Simulation summary

MnPdSeS₃ in Cm, No. 8, +1.6% strain applied along the [010] axis by HSE06 → largest local magnetic moment (spin contribution) 3.579 μ_B
CoAl₂SeO₈ in Cmmm, No. 65 by LAK → largest local magnetic moment (spin contribution) 0.741 μ_B
GdSbO4 in P2/c by r²SCAN → largest local magnetic moment (spin contribution) 6.750 μ_B
CsErO₂ in R-3m, No. 166 by PBEsol → largest local magnetic moment (spin contribution) 2.853 μ_B
Mn₃Si₄ in I4/mmm, No. 139, AFM stacking of FM (100) layers by PBEsol (remark: doubtful) → largest local magnetic moment (spin contribution) 0.005 μ_B
MnSb₄Se₇ in C2/m, No. 12, 120° spiral spin structure by LDA+U → largest local magnetic moment (spin contribution) 4.438 μ_B
IrSi₄O₁₀ in P4/ncc, No. 130 by r2SCAN+D3(BJ) (remark: doubtful: two programs disagree under rVV10) → largest local magnetic moment (spin contribution) 1.465 μ_B
Hf2ZrMoSe8 in C2/m by HSE06 (remark: doubtful: a missing or small moment may come from starting with too little spin, or none) → largest local magnetic moment (spin contribution) 0.000 μ_B
Ba₂MnO₃ in P-3m1, No. 164, P = 16 GPa by PBEsol → largest local magnetic moment (spin contribution) 4.033 μ_B
hexagonal gadolinium oxysulfide in P-3m1, No. 164, under biaxial strain of +0.75% in the (11-20) plane by PBEsol → largest local magnetic moment (spin contribution) 6.778 μ_B, energy difference ΔE with respect to the unstrained lattice 1.065 meV/atom, half-trace of the in-plane stress tensor (compression negative) 1.532 GPa [experimental value: unstrained Gd2O2S (P-3m1): ordered moment = 6.78 μB (powder, for Gd, 1.8 K, magnetisation plateau above 12 T)]
KNiGaF₆ in P312, No. 149, parallel spins by PBEsol → largest local magnetic moment (spin contribution) 1.668 μ_B
manganese selenide in P-3m1, No. 164, under biaxial strain of -2% in the (0001) plane by r2SCAN+rVV10 → largest local magnetic moment (spin contribution) 4.236 μ_B, median photon energy hν for optical transitions 5.301 eV, energy difference ΔE with respect to the unstrained lattice 4.790 meV/atom, half-trace of the in-plane stress tensor (compression negative) -1.885 GPa